Simulation summary

Measurements on unstrained Cs2TeBr6 (Fm-3m) find a volume of 35.85 Å³/atom (diffraction). With PET-MAD-S 1.6 (machine-learned potential), we obtain for vacancy-ordered double perovskite Cs2TeBr6 (-0.75% uniaxial strain parallel to [001]) a mean atomic volume of 37.4 A^3/atom. Calculations on Ba2CoOsO6 (space group I4/mmm) with PET-OMat-S (machine-learned potential) (remark: not the ground state) yield a mean atomic volume of 13.6 A^3/atom. Calculations on HfTa3CN2 (space group Imm2) with PET-OMAD-S (machine-learned potential) yield a mean atomic volume of 12.1 A^3/atom. With SevenNet-0 (machine-learned potential), we obtain for TiVO4 (space group Pmc2_1) ((001)-plane biaxial strain: +0.75%) a mean atomic volume of 17.0 A^3/atom. Calculations on CoCu4Ag4 (space group I4/mmm) with HSE06 hybrid DFT (remark: not the ground state) yield a mean atomic volume of 14.8 A^3/atom. Calculations on YTlSeTe (space group P-6m2) with BEEF-vdW yield a mean atomic volume of 33.1 A^3/atom. With MACE-MPA-0 (machine-learned potential), we obtain for CaAuAs (space group P-6m2) (+1.2% uniaxial strain parallel to [1-100]) a mean atomic volume of 23.1 A^3/atom. Calculations on HfTa2WC3 (space group R3m) with PET-OMat-S (machine-learned potential) yield a mean atomic volume of 12.5 A^3/atom. Calculations on Rh3AgCu2Al2 (space group Pmmm) (+1.6% uniaxial strain parallel to [010]) with HSE06 hybrid DFT yield a mean atomic volume of 13.5 A^3/atom. Calculations on Sc2MnZrO6 (space group R3) with PET-OMat-S (machine-learned potential) yield a mean atomic volume of 12.3 A^3/atom. With DFT (PBEsol), we obtain for Fe2Rh5Si (space group Pbam) a mean atomic volume of 13.0 A^3/atom. With WC, we obtain for Li4NCl (space group R-3m) ((10-10)-plane biaxial strain: +3%) a mean atomic volume of 13.3 A^3/atom. When C24H16 (P21) at ambient pressure is measured, the volume is 9.31 Å³/atom (293 K, diffraction). With CHGNet 0.3.0+D3(BJ) (machine-learned potential), we obtain for C24H16 (space group P2_1) (external pressure of 2 GPa) (remark: doubtful: it relaxed to a cell whose proportions differ from the given one's by over 8%) a mean atomic volume of 7.7 A^3/atom. Calculations on Ti3W3Al2C4 (space group P3m1) with DFT-LDA yield a mean atomic volume of 11.8 A^3/atom. With r2SCAN meta-GGA, we obtain for LaAu4In2 (space group I4/mmm) a mean atomic volume of 21.2 A^3/atom. With r2SCAN+SOC, we obtain for Na2Ag2GeSn (space group P-6m2) a mean atomic volume of 20.8 A^3/atom.